First-principles data

- zinc-blende SiGe in F-43m, (001)-plane biaxial strain: +1.5%, cell clamped out of plane: PET-MAD-S 1.6 (machine-learned potential) (remark: without LO-TO splitting) maximum zone-center phonon frequency (no LO-TO splitting) 399 cm⁻¹ [measured: Si0.5Ge0.5 (diamond-type random alloy, Fd-3m): highest zone-centre phonon = 490 cm⁻¹ (film, 300 K, Raman scattering)]
- potassium hexachloroniobate(V) (KNbCl6) in F-43m, +2.4% biaxial strain parallel to (001): PBE+D3(BJ) (remark: without LO-TO splitting) maximum zone-center phonon frequency (no LO-TO splitting) 361 cm⁻¹
- SnPtSe4, 2D form: PBEsol (remark: without LO-TO splitting) maximum zone-center phonon frequency (no LO-TO splitting) 237 cm⁻¹
- rutile germanium dioxide in P4_2/mnm, +2.4% biaxial strain parallel to (001): PBE (remark: without LO-TO splitting) maximum zone-center phonon frequency (no LO-TO splitting) 749 cm⁻¹ [measured: unstrained GeO2 (rutile, P42/mnm): highest zone-centre phonon = 870 cm⁻¹ (B2g Raman)]
- AgNa3O2 in R-3m: MACE-MPA-0 (machine-learned potential) (remark: without LO-TO splitting) maximum zone-center phonon frequency (no LO-TO splitting) 468 cm⁻¹
- HfZr3O8 in I-42m, at p = 6 GPa: PBEsol (remark: without LO-TO splitting) maximum zone-center phonon frequency (no LO-TO splitting) 703 cm⁻¹
- LaLuTi2O6 in P4/mmm: MACE-MPA-0 (machine-learned potential) (remark: without LO-TO splitting) maximum zone-center phonon frequency (no LO-TO splitting) 684 cm⁻¹
- GeBi2S2Te2 in I-4m2: PET-MAD-S 1.6 (machine-learned potential) (remark: without LO-TO splitting) maximum zone-center phonon frequency (no LO-TO splitting) 229 cm⁻¹